DFT results

- ordered TiSi$_{0.5}$Ge$_{0.5}$ (space group Pmmm), -2% uniaxial strain parallel to [001]: LDA volume per atom 14.4 Å³/atom
- fluorite-type NiSi$_2$: PET-MAD-S 1.6 (machine-learned potential) volume per atom 12.9 Å³/atom [expt.: volume = 13.17 Å³/atom (diffraction)]
- Mg3Cd2O5 (space group Immm), +2% biaxial strain in the (001) plane: LDA volume per atom 11.0 Å³/atom
- Ni$_5$Cu$_3$Al$_4$ (space group P3m1): SevenNet-0 (machine-learned potential) volume per atom 11.9 Å³/atom
- GeSb2S4 (space group I-4m2): PET-MAD-S 1.6 (machine-learned potential) volume per atom 23.2 Å³/atom
- trigonal Se (space group P3221), -3.6% biaxial strain in the (10-10) plane: vdW-DF-cx volume per atom 23.8 Å³/atom [expt.: unstrained Se (P3121): volume = 26.10 Å³/atom (diffraction)]
- Zn2LaSbO6 (space group R-3): PBE volume per atom 14.1 Å³/atom
- NiVP2O8 (space group P21/m): PBE+U volume per atom 11.7 Å³/atom
- Mg$_3$Cu$_5$ (space group C222), +2% uniaxial strain parallel to [001]: PBEsol volume per atom 14.0 Å³/atom
- LiInHf$_2$O$_6$ (space group Pmm2): MACE-MPA-0 (machine-learned potential) volume per atom 14.6 Å³/atom
- diamond cubic Si (space group Fd-3m): SCC-DFTB (tight binding) volume per atom 20.3 Å³/atom [expt.: volume = 20.02 Å³/atom (diffraction)]
- ordered LiTa$_{0.5}$Nb$_{0.5}$O$_3$ (space group P4/mmm): MACE-MPA-0+D3(BJ) (machine-learned potential) volume per atom 12.4 Å³/atom
- antifluorite Mg$_2$Sn (space group Fm-3m): PBE volume per atom 26.5 Å³/atom [expt.: volume = 25.73 Å³/atom (diffraction)]
- Ir$_5$Co$_3$Al$_8$ (space group Amm2), biaxial ε$_∥$ = -1%, (100) plane: LDA volume per atom 12.3 Å³/atom
- PtSeTe (space group P3m1), +2.4% uniaxial strain along [11-20]: PBE volume per atom 24.2 Å³/atom
- ordered Na$_{0.5}$Li$_{2.5}$P (space group P3m1), biaxial ε$_∥$ = -2%, (0001) plane: PBEsol volume per atom 15.4 Å³/atom
- ordered Ta$_{0.625}$Nb$_{0.375}$C (space group R3m), -0.75% uniaxial strain parallel to [0001]: PBE volume per atom 11.2 Å³/atom
- Bi (space group Im-3m): MACE-MPA-0 (machine-learned potential) volume per atom 31.4 Å³/atom [expt.: Bi (R-3m): volume = 35.39 Å³/atom (diffraction)]
- HfZrO4 (space group C2/m): PBEsol volume per atom 14.0 Å³/atom
- WO$_3$ (space group P-42$_1$m), biaxial ε$_∥$ = -2%, (001) plane: PET-OMat-S (machine-learned potential) volume per atom 14.0 Å³/atom [expt.: unstrained WO3 (P21/c): volume = 13.22 Å³/atom (diffraction)]
- WRe (space group Pm-3m): SCAN volume per atom 15.1 Å³/atom
- TaW2Co2 (space group I4/mmm): LDA volume per atom 13.6 Å³/atom
- Heusler TiRu2Al (space group Fm-3m): r2SCAN volume per atom 13.9 Å³/atom
- Cs$_2$PbCdBr$_6$ (space group Pmm2), +2.4% uniaxial strain parallel to [010]: PET-OMAD-S (machine-learned potential) volume per atom 37.4 Å³/atom